PET-OMat-S (machine-learned potential) gives NaAlSi in P4/nmm (+0.75% biaxial strain in the (001) plane) an elastic strain energy of 0.670 meV per atom and a ⟨σ∥⟩ (tension positive) of 0.671 GPa.
DFT-PBEsol gives NaSn2As2 in R-3m, no. 166 a formation energy per atom of -0.25 eV/atom.
PET-OMAD-S (machine-learned potential) predicts that AgNbO3 in Cmcm (-1% uniaxial strain along [001]) has an elastic strain energy of 1.096 meV per atom and a σ_uniaxial (tensile > 0) of -3.002 GPa.
DFT-PBE predicts that Ge2InSbTe5 in Cm, no. 8 (in the unit cell of Ge2BiSbTe5) (remark: doubtful) has a near-Fermi-level density of states (DOS, window half-width ≈ 0.2 eV) of 0.157 states/eV per atom.
MACE-MPA-0+D3(BJ) (machine-learned potential) gives 4H-SnSe2 in P63mc (-4.5% biaxial strain in the (0001) plane) an elastic strain energy of 43.65 meV per atom and a ⟨σ∥⟩ (tension positive) of -6.588 GPa.
PET-OMat-S (machine-learned potential) predicts that Co9Pd in Amm2 has a formation energy per atom of 0.02 eV/atom.
DFT-PBE predicts that AgTaP2 in R-3m, no. 166 has a ⟨vF⟩ of 3.967 10⁵ m/s.
DFT-PBE gives wurtzite cadmium sulphide in P63mc, no. 186 (+1.5% equibiaxial strain in (0001)) a cell length a of 4.267 Å, a unit-cell parameter c of 6.747 Å, a density of 4.511 g cm⁻³, an average nearest-neighbor distance of 2.583 Å, a minimum first-shell distance around S of 2.583 Å and a longest S bond length in the first coordination shell of 2.587 Å. When unstrained CdS (hexagonal, P63mc) is measured, the density is 4.82 g/cm³ (298 K). When unstrained CdS (wurtzite, P63mc) is measured, a = 4.13, c = 6.74 Å (300 K).
DFT-PBEsol gives Ti5Nb2N7 in C2/m (C2/m order with 48% unlike pairs) (remark: doubtful: it includes the strain energy of another functional's geometry) a formation energy per atom of -1.74 eV/atom.
DFT-PBE gives HfZr2N3 in Immm a near-Fermi-level density of states (DOS, window half-width ≈ 0.2 eV) of 0.325 states/eV per atom.
MACE-MPA-0 (machine-learned potential) predicts that B2 GaRu in Pm-3m has a polycrystalline shear modulus in the Voigt-Reuss-Hill approximation of 87.03 GPa, a Hill-averaged Young's modulus of 226.4 GPa, an elastic stiffness constant C11 of 308.5 GPa, an elastic stiffness constant C12 of 129.6 GPa, an elastic stiffness constant C44 of 85.44 GPa and a νH of 0.301.
DFT-PBEsol gives BaCuBi in P63/mmc, no. 194 (under an applied pressure of 1 GPa) a cell volume per atom of 29.2 A^3/atom. Experiment gives BaCuBi (P63/mmc) at ambient pressure a volume of 30.43 Å³/atom (diffraction).
DFT-PBEsol predicts that Ta2ZrN3 in P-6m2, no. 187 has a density of 12.36 g cm⁻³, an average nearest-neighbor distance of 2.224 Å, a cell length a of 2.959 Å, a unit-cell parameter c of 17.54 Å and a Zr-site bond length averaged over the 6 nearest neighbours of 2.290 Å.
DFT-PBEsol gives Li2CdSn in Fm-3m, no. 225 a cell volume per atom of 18.1 A^3/atom.
DFT-PBE predicts that W3Ni in Pm-3m has a near-Fermi-level density of states (DOS, window half-width ≈ 0.2 eV) of 0.767 states/eV per atom and a ⟨vF⟩ of 5.424 10⁵ m/s.
MS2 gives FeIrMn2 in Fm-3m (-0.5% uniaxial strain along [001]) a near-Fermi-level density of states (DOS, window half-width ≈ 0.2 eV) of 0.596 states/eV per atom, a ⟨vF⟩ of 3.888 10⁵ m/s, an electron spin polarization in an energy window around EF of 83.58 % and a maximum local spin moment of 3.240 μ_B.
DFT-HSE06 predicts that W4S5Se3 in Pm, no. 6 (Pm-ordered, unlike-pair fraction 25%) has a theoretical lowest direct bandgap of 1.806 eV.
MACE-MPA-0 (machine-learned potential) gives Mg3Y2P4 in P-43m, no. 215 a formation energy per atom of -0.71 eV/atom.
DFT-PBE predicts that TaNb3Te8 in P2/m (remark: doubtful: it includes the strain energy of another functional's geometry) has a formation energy per atom of -0.35 eV/atom.
DFT-r2SCAN predicts that ZrNbN2 in R-3m, no. 166 has a density of 7.751 g cm⁻³ and an average nearest-neighbor distance of 2.245 Å.
DFT-PBEsol gives ZrNi4Zn in F-43m, no. 216 (+1.6% [001] uniaxial strain) a near-Fermi-level density of states (DOS, window half-width ≈ 0.2 eV) of 0.621 states/eV per atom, an elastic strain energy of 1.519 meV per atom and a σ_uniaxial (tensile > 0) of 2.647 GPa.
GLLB-SC gives alpha-cristobalite silica in P41212, no. 92 a theoretical band gap Eg of 9.83 eV. When SiO2 (α-quartz, P3121) is measured, the band gap is 8.9 eV.
PBE+D3(BJ) gives Cd5Zn3Te8 in Cm, no. 8 a theoretical lowest direct bandgap of 0.687 eV.
DFT-PBE predicts that LiSbTe2 in R-3m has a cell length a of 4.341 Å, a unit-cell parameter c of 21.14 Å, a density of 5.541 g cm⁻³, an average nearest-neighbor distance of 3.048 Å, a minimum first-shell distance around Sb of 3.097 Å and a longest Sb bond length in the first coordination shell of 3.097 Å.